First-principles data

Calculations on CsTlWO4 in P-3m1, #164 with HSE yield a volume of 22.6 Å³ per atom.
Calculations on BaUAu4Si4 in P4/mmm, #123 with GGA-PBE yield a volume of 20.1 Å³ per atom.
Calculations on Ti9Be8Si4Te3 in P-62m, #189 with r²SCAN yield a volume of 14.4 Å³ per atom.
Calculations on CuVF4 in I41md with r2SCAN+rVV10 yield a volume of 11.7 Å³ per atom.
Calculations on Zr2CuAl3 in P63/mmc, #194 with r²SCAN yield a volume of 16.9 Å³ per atom.
Calculations on Tm(OH)2Cl in P21/m with optB86b-vdW yield a volume of 11.4 Å³ per atom. Experiment gives Tm(OH)2Cl (P21/m) a volume of 11.73 Å³/atom (140 K, diffraction).
Calculations on ThTc2O6 in P-31m, #162 with r²SCAN yield a volume of 13.2 Å³ per atom.
Calculations on GeB2O3F2 in C2/m, #12 with r2SCAN+D4 yield a volume of 11.9 Å³ per atom.
With r²SCAN, we obtain for Cr2RuGe in F-43m, #216 a volume of 13.5 Å³ per atom.
Calculations on ZnBrCl in Cmc21 with HSE06+D3 yield a volume of 27.0 Å³ per atom.
With r2SCAN+U, we obtain for Li5Fe3O8 in P2/m, #10 a volume of 8.7 Å³ per atom.
Calculations on BaSO3 in P21/m, #11 with HSE yield a volume of 16.5 Å³ per atom.
With r2SCAN+rVV10, we obtain for FeGa2O4 in Imma a volume of 10.3 Å³ per atom.
Calculations on RbAl2F6 in R-3m, #166 with r²SCAN yield a volume of 14.4 Å³ per atom.
Calculations on VReBr2Cl4 in C2/m, #12 with r2SCAN+U yield a volume of 27.9 Å³ per atom.
With r²SCAN, we obtain for TaN2 in P21/c, #14 a volume of 10.1 Å³ per atom.
Calculations on LiMn2O3 in Cmc21 with r²SCAN yield a volume of 11.5 Å³ per atom.
Calculations on BeTi2N3 in P2/m, #10 with r2SCAN+rVV10 yield a volume of 9.1 Å³ per atom.
With GGA-PBE, we obtain for LuScAl2O6 in Pmc21, #26 a volume of 9.9 Å³ per atom.
With r2SCAN+U+rVV10, we obtain for MoReCl7 in Cmc21, #36 a volume of 27.6 Å³ per atom.
Calculations on CsTlF3 in Fm-3m, #225 with GGA-PBE yield a volume of 23.2 Å³ per atom.
With r²SCAN, we obtain for FeBe2B2 in C2/m, #12 a volume of 7.6 Å³ per atom.
With r²SCAN, we obtain for Sr2CdTeO6 in P21/c, #14 a volume of 13.8 Å³ per atom.
Calculations on Sc2Cr4Al3C3 in C2/m, #12 (NSP calculation) with r²SCAN yield a volume of 12.4 Å³ per atom.